Simulation summary

MS2 run on antifluorite Li2Se, (1 1 0)-oriented surface, 17.0 Å slab finished: electron affinity χ = 1.83 eV
r²SCAN run on diamond cubic Si, (1 1 1)-oriented surface, 15.7-Å-thick slab passivated with hydrogen finished: electron affinity χ = 3.77 eV
RPBE run on SnGeSi [No. 46], (1 0 0)-oriented surface, 4.1-Å-thick slab passivated with hydrogen finished: electron affinity χ = 2.96 eV
PW91 run on Pb5S3Se2 [No. 71], (0 1 0)-oriented surface, 12.2 Å slab finished: electron affinity χ = 3.21 eV
GGA-PBEsol run on AlN [F-43m], (110) surface, 6.2 Å film finished: electron affinity χ = 3.33 eV [experiment: AlN (wurtzite, P63mc): electron affinity 1.9 eV (298 K)]
HSE06@PBE run on rutile SnO2 [No. 136], (1 0 1)-oriented surface, 10.8 Å slab finished: electron affinity χ = 6.59 eV [experiment: SnO2 (P42/mnm): electron affinity 4.5 eV]
GGA-PBEsol run on ZnNaP [No. 129], (1 0 0)-oriented surface, 6.0 Å slab finished: electron affinity χ = 3.40 eV
HSE06@PBE run on CsICl2 [No. 166], (11-20)-oriented surface, 15.0 Å slab finished: electron affinity χ = 3.19 eV
r²SCAN run on In3NP2 [No. 156], (11-20)-oriented surface, 7.9 Å slab finished: electron affinity χ = 4.45 eV
GGA-PBE run on β-Ga2O3 [No. 12], (1 0 0)-oriented surface, 5.9 Å slab finished: electron affinity χ = 4.52 eV [experiment: electron affinity 4 eV (single crystal, (100) face, photoemission spectroscopy)]
HSE03 run on B1 PbTe, (0 0 1)-oriented surface, 9.6 Å slab finished: electron affinity χ = 3.60 eV [experiment: PbTe (Fm-3m): electron affinity 4.6 eV]
MS2 run on γ-TeO2 [P212121], (010) surface, 10.2 Å film finished: electron affinity χ = 2.95 eV
GGA-PBE run on CdHgSe2, (11-20) film, thickness t ≈ 9 Å finished: electron affinity χ = 4.58 eV
r2SCAN+D4 run on sinoite (Si2N2O), (0 1 0)-oriented surface, 11.1 Å slab finished: electron affinity χ = 3.10 eV
HSE06@PBE run on GaInSSe [No. 160], sheet, layer count 2 (remark: doubtful) finished: electron affinity χ = 4.70 eV
GGA-PBEsol run on VTaO5 [No. 11], (0 1 0)-oriented surface, 3.7 Å slab finished: electron affinity χ = 5.07 eV
r2SCAN+D3(BJ) run on LiCuClBr [P3m1], (11-20) surface, 3.9 Å film finished: electron affinity χ = 2.29 eV
r²SCAN run on MgCdO2 [No. 166], (10-10)-oriented surface, 4.5 Å slab finished: electron affinity χ = 4.49 eV
GGA-PBE run on Si2GeN4 [No. 11], (0 1 0)-oriented surface, 5.9 Å slab finished: electron affinity χ = 4.41 eV
GGA-PBE run on Sc2AlN3 [C2/m], (100) surface, 9.2 Å film finished: electron affinity χ = 3.22 eV
LDA run on m-HfO2, (0 0 1)-oriented surface, 7.9 Å slab finished: electron affinity χ = 3.30 eV [experiment: HfO2 (phase not stated): electron affinity 2.5 eV]
LDA run on Sb4S3SeTe2 [No. 6], sheet, layer count 2 (remark: doubtful) finished: electron affinity χ = 4.73 eV
GGA-PBEsol run on Bi2SrBa3 [No. 71], (1 0 0)-oriented surface, 10.6 Å slab finished: electron affinity χ = 1.24 eV
GGA-PBEsol run on perovskite MgNaF3 [No. 62], (1 0 0)-oriented surface, 5.5 Å slab finished: electron affinity χ = 1.93 eV
MS2 run on Cr2Cl3Br3, sheet (remark: doubtful) finished: electron affinity χ = 4.18 eV
r²SCAN run on GeSb2SeTe3, sheet (remark: doubtful) finished: electron affinity χ = 3.94 eV
GGA-PBEsol run on scheelite-type WSrO4, (0 0 1)-oriented surface, 5.9 Å slab finished: electron affinity χ = 2.61 eV
AM05 run on Al2GaAs2P [No. 8], (0 1 0)-oriented surface, 10.0 Å slab finished: electron affinity χ = 4.40 eV
GGA-PBEsol run on zinc-blende SiGe, (1 1 0)-oriented surface, 3.9-Å-thick slab passivated with hydrogen finished: electron affinity χ = 2.89 eV
r²SCAN run on CaCl2, (001) film, thickness t ≈ 10 Å finished: electron affinity χ = 1.34 eV
GGA-PBE run on BP, germanium-for-boron substitution (Ge_B) in a sheet, 1 out of 16 (remark: doubtful) finished: electron affinity χ = 4.97 eV
SCAN run on GaInSe2 [No. 160], sheet, 1-layer slab (remark: doubtful) finished: electron affinity χ = 4.16 eV